1. PdAu3 [I4/mmm]: r2SCAN+rVV10 enthalpy of formation -0.1 eV atom⁻¹ [measured: PdAu3 (alloy, Fm-3m): formation enthalpy -32 kJ/mol (298 K, direct reaction calorimetry)]
2. Zr5TaSi4 [P4/m]: DFT (r2SCAN) enthalpy of formation -0.9 eV atom⁻¹
3. Bi3GaO6 [Cmc21]: hybrid DFT (HSE06) enthalpy of formation -1.3 eV atom⁻¹
4. NaInSn2 [P212121]: r2SCAN+rVV10 enthalpy of formation -0.2 eV atom⁻¹
5. CaTi2SnO6 [Pmn21]: DFT (r2SCAN) enthalpy of formation -2.9 eV atom⁻¹
6. Sc3ZrN4 [Cmmm]: DFT-PBEsol enthalpy of formation -2.1 eV atom⁻¹
7. Ca4GdO(BO3)3 [Cm]: hybrid DFT (HSE06) enthalpy of formation -3.1 eV atom⁻¹
8. CuSi26C27 [F-43m]: DFT (r2SCAN) enthalpy of formation -0.2 eV atom⁻¹
9. triclinic BiTaO4: r2SCAN+rVV10 enthalpy of formation -2.5 eV atom⁻¹
10. EuIn2 [P63/mmc]: DFT (r2SCAN) enthalpy of formation -0.6 eV atom⁻¹
11. Zn3ScGaO6 [R3m]: hybrid DFT (HSE06) enthalpy of formation -2.1 eV atom⁻¹
12. S2O5F2 [P-421c]: r2SCAN+rVV10 enthalpy of formation -1.4 eV atom⁻¹
13. ordered Ag2Hg0.125Cd0.875SiS4 [Cm]: r2SCANh enthalpy of formation -0.6 eV atom⁻¹
14. ordered Ba3Ge0.875Si0.125O5 [I-4m2]: r2SCANh enthalpy of formation -2.8 eV atom⁻¹
15. ZrSe2S [P21/m]: HSE06+D3 enthalpy of formation -1.3 eV atom⁻¹
16. Rh2TaGa [Fm-3m]: DFT (r2SCAN) enthalpy of formation -0.6 eV atom⁻¹
17. Li3CuNb8O22 [P1]: r2SCANh enthalpy of formation -2.7 eV atom⁻¹
18. Mg9Sn5 [P63/m]: DFT (r2SCAN) enthalpy of formation -0.2 eV atom⁻¹
19. gamma-Zn3(PO4)2: r2SCAN+rVV10 enthalpy of formation -2.2 eV atom⁻¹ [measured: Zn3(PO4)2 (monoclinic): formation enthalpy -2900 kJ/mol, or -2.312 eV/atom]
20. SrMnHf7O16 [P1]: PBE0 enthalpy of formation -3.4 eV atom⁻¹
21. Zr6Ni7Al16 [Fm-3m]: DFT (r2SCAN) enthalpy of formation -0.7 eV atom⁻¹
22. Pr2ZnAl [P4/mmm]: DFT (r2SCAN) enthalpy of formation -0.3 eV atom⁻¹
23. Y3Ni6Ga2 [Im-3m]: DFT (r2SCAN) enthalpy of formation -0.5 eV atom⁻¹
24. Zr5OsIr2 [Amm2]: DFT (r2SCAN) enthalpy of formation -0.7 eV atom⁻¹
25. ZnTi4N3 [P63/mmc]: DFT (r2SCAN) enthalpy of formation -1.5 eV atom⁻¹
26. RhAlGe [P21/m]: DFT (r2SCAN) enthalpy of formation -0.5 eV atom⁻¹
27. Ca3Pd2Sn2 [Pbcm]: DFT (r2SCAN) enthalpy of formation -0.8 eV atom⁻¹
28. margarosanite (Ca2PbSi3O9): r2SCAN+rVV10 enthalpy of formation -3.0 eV atom⁻¹
29. Ca3YTe4 [Cmmm]: r2SCAN+rVV10 enthalpy of formation -1.8 eV atom⁻¹
30. Nb4CuSi [P4/mcc]: DFT-PBEsol enthalpy of formation -0.3 eV atom⁻¹
31. V4MoMn [P4/mmm]: r2SCAN+rVV10 enthalpy of formation -0.1 eV atom⁻¹
32. Li2BaSrH6 [P4/mmm]: hybrid DFT (HSE06) enthalpy of formation -0.6 eV atom⁻¹